Simulation summary

formula & symmetry & system & method & computed widest gap near the Fermi level [eV] & computed gap between filled and empty levels [eV] & lab value \\
\hline
calcite-type strontium carbonate & - & substitutional magnesium impurity at the strontium site (MgSr), 1 in 8 & HSE06@PBE & 6.325 & 6.325 & - \\
PbSi2C3 & P6_3mc, hexagonal & neutral carbon-on-silicon antisite defect (CSi) (site 2 of 2), 36-atom cell & TPSS & 0.318 & 0.318 & - \\
MgCdZn2O4 & P1, triclinic & - & PBE & 0.696 & 0.696 & - \\
YVO4 & I41/amd & neutral V vacancy, 36-atom cell & PBE & 1.133 & 0.817 & undoped YVO4 (zircon, I41/amd): band gap = 3.8 eV (single crystal, optical absorption and reflectance) \\